First-principles data

According to GGA-PBE, Nb3CN2 (space group C2/m) (+3.6% uniaxial strain along [001], other dimensions held) has a density of states within about 0.4 eV of the Fermi energy of 0.413 states/eV per atom, a strain-induced change in total energy of 20.11 meV atom⁻¹ and a uniaxial stress (+ tensile, − compressive) of 15.39 GPa.

At the GGA-PBE level, WAl4 (space group Cm) (remark: doubtful) shows a density of states within about 0.4 eV of the Fermi energy of 0.283 states/eV per atom.

At the revPBE level, HfW2Mo3N6 (space group P-3m1) (pressurized to 8 GPa) shows a density of states within about 0.4 eV of the Fermi energy of 0.383 states/eV per atom.

According to GGA-PBEsol, MnFe2Ni9 (space group Cmmm) (+3% biaxial strain parallel to (100)) has a density of states within about 0.4 eV of the Fermi energy of 0.856 states/eV per atom, a near-EF spin polarization of -38.25 %, a maximum atom-resolved spin moment of 3.317 Bohr magnetons, a strain-induced change in total energy of 24.18 meV atom⁻¹ and a direction-averaged in-plane stress σip (positive for tension) of 11.64 GPa.

According to revTPSS, Ti8Si5Ge3 (space group Cm) has a density of states within about 0.4 eV of the Fermi energy of 0.554 states/eV per atom.

At the GGA-PBEsol level, VNbO4 (space group Cmmm) (↑↓↑↓ spin stacking of (001) planes) (remark: doubtful) shows a density of states within about 0.4 eV of the Fermi energy of 0.695 states/eV per atom.

According to GGA-PBEsol, KCoF3 (space group P4/mmm) has a density of states within about 0.4 eV of the Fermi energy of 0.692 states/eV per atom and a maximum atom-resolved spin moment of 2.633 Bohr magnetons. Experimentally, it has an ordered moment of 3.33 μB (powder, for Co, neutron diffraction).

According to GGA-PBE, RuCo2NiSi8 (space group P4/mmm) (pressurized to 2 GPa) has a density of states within about 0.4 eV of the Fermi energy of 0.354 states/eV per atom.

At the GGA-PBEsol level, Ga6PAs2Sb3 (space group Pm) (on the lattice of In6PAs2Sb3) shows a density of states within about 0.4 eV of the Fermi energy of 0.102 states/eV per atom, a Voigt–Reuss–Hill shear modulus of 24.97 GPa and a Hill-averaged Young's modulus of 51.64 GPa.

At the rev-vdW-DF2 level, Nb4C3N (space group Fmm2) shows a density of states within about 0.4 eV of the Fermi energy of 0.658 states/eV per atom.

According to PBE+D3(BJ), MoReS4 (space group Pmma) (+1.5% uniaxial strain along [010]) has a density of states within about 0.4 eV of the Fermi energy of 0.440 states/eV per atom, a strain-induced change in total energy of 1.618 meV atom⁻¹ and a uniaxial stress (+ tensile, − compressive) of 1.934 GPa.

According to LDA, VReS4 (space group P-3m1) (+1.5% biaxial strain in the (0001) plane, other dimensions held) has a density of states within about 0.4 eV of the Fermi energy of 0.789 states/eV per atom and a maximum atom-resolved spin moment of 0.003 Bohr magnetons.

According to r²SCAN, HfNb2TiSi8 (space group Cm) has a density of states within about 0.4 eV of the Fermi energy of 0.373 states/eV per atom.

At the PBE+D3(BJ) level, TiZr2TaSe8 (space group C2/m) (-1.5% biaxial strain parallel to (100)) (remark: doubtful: the average over energy may be far from the value at the Fermi level itself, and can even change the other way) shows a density of states within about 0.4 eV of the Fermi energy of 0.356 states/eV per atom.

According to LDA (VWN), hexagonal Laves phase HfFe2 (pressurized to 5 GPa) has a density of states within about 0.4 eV of the Fermi energy of 1.117 states/eV per atom, a near-EF spin polarization of -8.92 % and a maximum atom-resolved spin moment of 1.480 Bohr magnetons.

According to LDA, MgMn2S4 (space group Fd-3m) (-4.5% uniaxial strain along [110]) has a density of states within about 0.4 eV of the Fermi energy of 0.653 states/eV per atom, a near-EF spin polarization of -86.77 %, a maximum atom-resolved spin moment of 1.947 Bohr magnetons, a strain-induced change in total energy of 8.849 meV atom⁻¹ and a uniaxial stress (+ tensile, − compressive) of -3.732 GPa.

At the LDA level, ScCo4Al8 (space group I4/mmm) (+0.8% biaxial strain in the (110) plane) shows a density of states within about 0.4 eV of the Fermi energy of 0.656 states/eV per atom.

At the rVV10 level, MoSi2C3 (space group P3m1) shows a density of states within about 0.4 eV of the Fermi energy of 0.357 states/eV per atom.

According to GGA-PBEsol, CuNi4GaSe8 (space group F-43m) (-1.5% biaxial strain parallel to (110)) has a density of states within about 0.4 eV of the Fermi energy of 0.580 states/eV per atom and a strain-induced change in total energy of 3.810 meV atom⁻¹.

According to GGA-PBE, Sn7C3Ge4 (space group R3m) has a density of states within about 0.4 eV of the Fermi energy of 0.143 states/eV per atom.

At the GGA-PBE level, V2TaNbO8 (space group C2/m) shows a density of states within about 0.4 eV of the Fermi energy of 0.517 states/eV per atom, a near-EF spin polarization of 87.51 % and a maximum atom-resolved spin moment of 1.678 Bohr magnetons.

At the GGA-PBE level, PtNiSi2 (space group Pmc21) (+2.4% biaxial strain in the (010) plane, other dimensions held) (remark: doubtful: the average over energy may be far from the value at the Fermi level itself, and can even change the other way) shows a density of states within about 0.4 eV of the Fermi energy of 0.301 states/eV per atom.

According to LDA, CuAl2O4 spinel has a density of states within about 0.4 eV of the Fermi energy of 0.522 states/eV per atom, a near-EF spin polarization of -57.58 % and a maximum atom-resolved spin moment of 0.630 Bohr magnetons.

According to r²SCAN, HfTi6N7 (space group C2/m) (uniaxially strained by -1.6% along [001]) has a density of states within about 0.4 eV of the Fermi energy of 0.392 states/eV per atom, a strain-induced change in total energy of 3.496 meV atom⁻¹ and a uniaxial stress (+ tensile, − compressive) of -6.784 GPa.

According to revTPSS, Sn3C2Ge (space group P6_3mc) (-2.25% biaxial strain in (0001), no Poisson relaxation) has a density of states within about 0.4 eV of the Fermi energy of 0.259 states/eV per atom, a strain-induced change in total energy of 12.85 meV atom⁻¹ and a direction-averaged in-plane stress σip (positive for tension) of -4.472 GPa.

At the GGA-PBE level, ZrTi3Mo4Si8 (space group C2) (uniaxially strained by -2.25% along [100]) shows a density of states within about 0.4 eV of the Fermi energy of 0.607 states/eV per atom.

According to GGA-PBE, ScNb2VB4 (space group Pm) has a density of states within about 0.4 eV of the Fermi energy of 0.458 states/eV per atom.

At the GGA-PBE level, NbW2MoSe8 (space group Pmm2) (uniaxially strained by +2% along [001]) (remark: doubtful: the average over energy may be far from the value at the Fermi level itself, and can even change the other way) shows a density of states within about 0.4 eV of the Fermi energy of 0.268 states/eV per atom.

At the rev-vdW-DF2 level, ZrTiNb4N6 (space group C2) shows a density of states within about 0.4 eV of the Fermi energy of 0.379 states/eV per atom.

At the AM05 level, MnP-type NiSi (space group Pnma) shows a density of states within about 0.4 eV of the Fermi energy of 0.288 states/eV per atom.

According to GGA-PBEsol, Ir2Co3Si10 (space group R-3m) has a density of states within about 0.4 eV of the Fermi energy of 0.330 states/eV per atom.

At the LDA level, TaSi5C5Sn (space group P3m1) shows a density of states within about 0.4 eV of the Fermi energy of 0.275 states/eV per atom.